Q: What does r2SCAN+rVV10 give for Co2FeIn (Immm)?
A: The mean atomic volume is 13.0 Å3/atom.
Measurements on Co2FeIn (Fm-3m) find a volume of 11.67 Å³/atom (diffraction).

Q: What does DFT-r2SCAN give for PdPt₂Si₂ (P4/mbm)?
A: The mean atomic volume is 14.4 Å3/atom.

Task: estimate the PET-OMat-S (machine-learned potential) result for NbCrN (P4/nmm).
Answer: mean atomic volume 11.4 Å3/atom
As measured, it has a volume of 11.36 Å³/atom (diffraction).

Q: What does rev-vdW-DF2 give for HfZr2Se3Te2S (Cm)?
A: The mean atomic volume is 26.9 Å3/atom.